DFT results

[r2SCAN meta-GGA] Ti-Ta-Re compound TiTaRe₃ (space group Fmm2), external pressure of 20 GPa: volume = 15 Å3/atom
[DFT-LDA] strontium copper oxide (SrCu₂O₃) (space group Pmmn), (010) biaxial strain, ε = +0.8%: volume = 13 Å3/atom
[HSE06 hybrid DFT] Mn2CoGe (space group P4/mmm), -3% biaxial strain in the (001) plane (remark: doubtful: it relaxed to a cell whose proportions differ from the given one's by over 8%): D(E) averaged from about 0.2 eV below to about 0.2 eV above EF = 0.291 states/eV per atom, spin polarization ratio near the Fermi energy = -13.37 %, largest atomic spin magnetic moment = 4.184 Bohr magnetons, elastic strain energy = 10.38 meV/atom, mean in-plane stress σ∥ (positive = tensile) = -4.691 GPa
[MACE-MPA-0 (machine-learned potential)] lithium tungsten fluoride (Li₂WF₆) (space group P312) (remark: doubtful: it relaxed to a cell whose proportions differ from the given one's by over 8%): C44 = 9.51 GPa, ν (Hill average) = 0.337, longitudinal acoustic velocity (polycrystalline average) = 2.992 km s⁻¹, shear sound speed (polycrystalline) = 1.485 km s⁻¹, Debye temperature from elastic constants = 216.7 K
[optB88-vdW] Cu2TeI6 (space group R-3) (remark: without LO-TO splitting): maximum zone-center phonon frequency (no LO-TO splitting) = 181 cm^-1
[rVV10] C₈H₁₉AlCl₂N₂ (space group P2₁): volume = 9 Å3/atom; vs measured: volume 9.81 Å³/atom (100 K, diffraction)
[r2SCAN+rVV10] titanium tin platinum sulfide (TiSnPtS₆) (space group Cm): calculated smallest valence-to-conduction band gap at the same k-point = 1.127 eV
[r2SCAN meta-GGA] orthorhombic caesium lead bromide (space group Pnma) (remark: doubtful: it includes the strain energy of another functional's geometry): E_form = -1.6 eV atom⁻¹
[M08-HX] NaBSe₂ (space group I4̄2d), using the AgBSe₂ cell parameters: calculated electronic band gap = 5.4 eV
[r2SCAN meta-GGA] tin cadmium telluride (Sn₅CdTe₆) (space group C2/m): a = 7.737 angstrom, b-axis lattice constant = 13.41 angstrom, lattice constant c = 7.745 angstrom, mass density = 6.448 g/cm^3, mean distance to the closest neighbouring atom = 3.124 angstrom, β angle of the conventional unit cell = 109.4 deg
[r2SCAN-L] La4PdPt3Si4 (space group Cc) (remark: doubtful: it includes the strain energy of another functional's geometry): relative energy E_rel (reference: C2 ordering) = 0.143 meV/atom
[M06-SX] nickel molybdenum fluoride (NiMoF₆) (space group R3̄), +2.4% axial strain in the [0001] direction: calculated smallest valence-to-conduction band gap at the same k-point = 2.941 eV, largest atomic spin magnetic moment = 1.831 Bohr magnetons
[HSE06+D3] CdBi2S4 (space group R-3m), -0.75% uniaxial strain along [1-100]: a = 3.957 angstrom, lattice constant c = 37.65 angstrom, mass density = 6.397 g/cm^3, mean distance to the closest neighbouring atom = 2.700 angstrom, minimum first-shell distance around S = 2.689 angstrom, distance from S to its farthest first-shell neighbor = 2.968 angstrom
[DFT (PBEsol)] Mo-Pt-Co compound Mo₃Pt₃Co₂ (space group Pmm2), using the Mo₃Ru₃Co₂ cell parameters: net magnetic moment μ = 0.3 μB/atom
[r2SCAN meta-GGA] Sc-Hf-Fe compound ScHf₂Fe₉ (space group R3̄m): net magnetic moment μ = 1.5 μB/atom
[r2SCAN meta-GGA] Mn₂Ru₄SiGe (space group P4/mmm): shear sound speed (polycrystalline) = 3.707 km s⁻¹, Debye temperature from elastic constants = 522.5 K
[HSE06@PBE] hafnium zirconate (HfZrO₄) (space group I4₁/a), (001) biaxial strain, ε = -1%: calculated smallest valence-to-conduction band gap at the same k-point = 6.330 eV
[PET-OMAD-S (machine-learned potential)] Li2HgSnSSe3 (space group Cm) (remark: without LO-TO splitting): maximum zone-center phonon frequency (no LO-TO splitting) = 385 cm^-1
[DFT-LDA] titanium tin selenide (Ti₂SnSe₆) (space group P3̄1m), external pressure of 1 GPa: D(E) averaged from about 0.2 eV below to about 0.2 eV above EF = 0.383 states/eV per atom
[DFT (PBEsol)] Ta-Mo compound Ta₇Mo (space group Pmmm): D(E) averaged from about 0.2 eV below to about 0.2 eV above EF = 1.091 states/eV per atom
[DFT (PBEsol)] nickel tin silicide (Ni₄SnSi₃) (space group Cmm2), using the Ni₄GeSi₃ cell parameters: mean distance to the closest neighbouring atom = 2.291 angstrom, mean bond length between the Sn site and its 10 nearest neighbours = 2.519 angstrom
[PET-OMAD-S (machine-learned potential)] Cd₅S₂Te₃ (space group R3̄m): minimum optical phonon frequency ω_min at the Γ point (imaginary modes negative) = 33.91 cm^-1
[mBEEF] MgSnB4 (space group P6/mmm): D(E) averaged from about 0.2 eV below to about 0.2 eV above EF = 0.232 states/eV per atom
[MVS] Mg-Fe-Pd compound MgFePd₆ (space group P4/mmm), (001) biaxial strain, ε = -2%: net magnetic moment μ = 0.6 μB/atom
[r2SCAN meta-GGA] hafnium platinum nickel silicide (Hf₂PtNiSi₄) (space group Pm), (001) biaxial strain, ε = -1.5%: a = 5.128 angstrom, b-axis lattice constant = 3.864 angstrom, lattice constant c = 5.871 angstrom, mass density = 10.33 g/cm^3, mean distance to the closest neighbouring atom = 2.496 angstrom, minimum first-shell distance around Hf = 2.660 angstrom
[HSE06+D3(BJ)] C₈H₁₈N₄O₆ (space group P2₁/c), external pressure of 2 GPa: calculated electronic band gap = 5.1 eV
[r2SCAN meta-GGA] strontium lead telluride (SrPb₅Te₆) (space group C2/m), (001) biaxial strain, ε = +1.5%: hole eff. mass (directional harmonic avg.) = 0.196 mₑ, elastic strain energy = 2.763 meV/atom, mean in-plane stress σ∥ (positive = tensile) = 0.835 GPa
[HSE06+D3] scandium(III) iodide (ScI₃) (space group Cmcm): volume = 40 Å3/atom
[DFT-LDA] lead magnesium tin sulfide (PbMgSn₂S₄) (space group Cmmm): calculated electronic band gap = 0.0 eV
[r2SCAN+rVV10] Sr2CuO2Cl2 (space group I4/mmm): E_form = -2.5 eV atom⁻¹
[RPA@r2SCAN] barium zinc oxide (Ba₂ZnO₃) (space group P3̄m1) (remark: doubtful: it includes the strain energy of another functional's geometry): E_form = -2.2 eV atom⁻¹
[DFT (PBEsol)] Ba₄Mg₄AsP₃O₂ (space group Amm2), (010) biaxial strain, ε = -1.5%: volume = 21 Å3/atom